First-principles data

Compound	Symmetry	System	experiment	Method	Remark	Result
CsCl-type LuPd	Pm-3m, #221	-	volume = 19.91 Å³/atom (diffraction)	rev-vdW-DF2	-	cell volume per atom 19.9 Å^3/atom
Ba2YInSe5	Cmc21, #36	-	volume = 29.37 Å³/atom (153 K, diffraction)	MS2	-	cell volume per atom 30.0 Å^3/atom
spinel CdIn2O4	Fd-3m	on the r2SCAN structure	-	DD-RSH-CAM with spin-orbit coupling	-	computed direct band gap 3.70 eV
Sm-211 (BaSm2CuO5)	-	geometry optimized with r2SCAN	-	HSE06	on the structure from r²SCAN, of the electrons alone, at long wavelengths	real part of the refractive index 2.08; n_max − n_min 0.0643
KBaB5O9	P21/c	-	volume = 12.29 Å³/atom (296 K, diffraction)	vdW-DF3-opt2	-	cell volume per atom 12.2 Å^3/atom
L12 Zr3Al	-	-	-	revPBE	-	Zr spin magnetic moment m_s 0.00 μB
Co2MnGe	Fm-3m	-	formation enthalpy = -126.4 kJ/mol (powder, 298 K, high-temperature direct synthesis calorimetry)	PBE	-	formation energy from the elements -0.23 eV/atom
Ce6Si4S17	P-1, #2	-	-	revPBE	-	length of lattice vector a 9.118 Å; length of lattice vector b 10.195 Å; c-axis lattice parameter 14.587 Å; lattice angle α 82.18 °; crystallographic angle β 86.35 °; lattice angle γ 89.06 °
C15 ZrZn2	-	-	a = 7.41 Å (cubic)	revTPSS	-	length of lattice vector a 7.289 Å
YB6	Pm-3m, #221	-	a = 4.102 Å (CaB6 type, single crystal, X-ray diffraction)	r2SCAN0	-	length of lattice vector a 4.077 Å
FeGe(OH)6	P1, #1	-	-	HSEsol	-	Fe spin magnetic moment m_s 3.50 μB
benitoite (BaTiSi3O9)	-	-	a = 6.61, c = 9.73 Å	vdW-DF3-opt2	-	length of lattice vector a 6.654 Å; c-axis lattice parameter 9.833 Å